GeS in P4/nmm by r2SCAN and r2SCAN+rVV10 (remark: has imaginary modes) → ε_∞ 22.5, index of refraction 4.74, Δn 1.850, below-gap reflectance 0.425, electronic polarisability 8.66 Å³ per formula unit, highest polar LO phonon frequency 309 cm⁻¹; vs experiment: GeS (Pnma): electronic permittivity = 14.8 (along c), refractive index = 3.267 (at 589 nm)